| Formula | Symmetry | Case | Method | Remark | Result | lab value |
|---|---|---|---|---|---|---|
| Cu$_{2}$InGaTe$_{4}$ | I-4 | - | PBE+D3(BJ) | - | mean atomic volume 28.3 Å3/atom | - |
| Hf$_{4}$Zr$_{2}$NbN$_{7}$ | C2/m | under uniaxial strain of +1.5% in the [001] direction | MACE-MPA-0 (machine-learned potential) | - | strain energy 2.251 meV atom⁻¹; longitudinal stress in uniaxial tension (+) or compression (−) 4.038 GPa | - |
| K$_{2}$CdSiSe$_{4}$ | I-4 | - | LAK | doubtful | directionally averaged hole effective mass (harmonic mean) 1.991 m0 | - |
| HfN | P-6m2 | - | DFT-PBE | - | density ρ 13.18 g cm⁻³; nearest-neighbor distance averaged over all atoms 2.308 Å; lattice parameter a 3.101 Å; cell length c 2.912 Å; d$_{min}$(Hf–any atom) 2.308 Å | HfN (cubic, Fm-3m): density 13.94 g/cm³ (theoretical density) |
| Li$_{2}$PdIn | F-43m | under uniaxial strain of +1% in the [111] direction | DFT-PBEsol | doubtful: it includes the strain energy of another functional's geometry | strain energy 1.915 meV atom⁻¹ | - |
| Ga$_{2}$NP | P-4m2 | under uniaxial strain of -1.2% in the [100] direction | DFT-PBE | - | cell length c 5.050 Å; density ρ 4.817 g cm⁻³; nearest-neighbor distance averaged over all atoms 2.121 Å; shortest P–X distance (X in the first shell) 2.304 Å; maximum distance from P to its first-shell neighbors 2.309 Å; average strain perpendicular to the loading direction 0.296 % | - |
| Ba$_{3}$Al$_{2}$ZrO$_{8}$ | Cm | - | SevenNet-0 (machine-learned potential) | - | formation energy per atom -2.92 eV/atom | - |
| In2NSb | P-4m2 | - | PBE+D3(BJ) | - | mean atomic volume 24.3 Å3/atom | - |
| δ-VN | - | - | DFT-r2SCAN | - | electronic density of states near the Fermi level (within about 0.2 eV) 0.813 states/eV per atom; average electron speed at the Fermi level 4.333 10⁵ m/s; single-crystal elastic constant C12 178.0 GPa; single-crystal elastic constant C44 143.5 GPa | VN (Fm-3m): C12 135 GPa (film, line-focus acoustic microscopy), C44 133 GPa (film, line-focus acoustic microscopy) |
| SnSSe | P3m1 | P3m1 order with 10% unlike pairs | HSEsol | doubtful: it includes the strain energy of another functional's geometry | total energy minus that of the P3m1 configuration in which 20% of pairs are unlike 0.004 meV atom⁻¹ | - |
| ordered Ge$_{0.25}$Si$_{0.75}$O$_{2}$ | P2/m | under uniaxial strain of -2.4% in the [100] direction | rigid-ion Morse (force field) | - | strain energy 5.752 meV atom⁻¹; longitudinal stress in uniaxial tension (+) or compression (−) -9.107 GPa | - |
| ordered Cd$_{0.8}$Zn$_{0.2}$O | I4/mmm | - | DFT-PBE | - | mean atomic volume 13.1 Å3/atom | - |
| CuBiV2O7 | C2 | - | PET-OMAD-S (machine-learned potential) | - | lowest ω$_{opt}$(Γ) (< 0 if imaginary) 40.62 cm⁻¹ | - |
| LaScAl2O6 | P21/c | - | SevenNet-0+D3(BJ) (machine-learned potential) | - | mean atomic volume 12.2 Å3/atom | - |
| In$_{3}$Ga$_{4}$AlS$_{8}$ | P3m1 | lattice parameters set to In$_{3}$Ga$_{4}$AlSe$_{8}$ values | HSE06@PBE | - | calculated lowest direct bandgap 1.272 eV | - |
| MoReSe$_{3}$S | - | free-standing 2D crystal, uniaxial ε = +1.2% along the shortest lattice translation | DFT-PBEsol | - | in-plane lateral strain -0.234 % | - |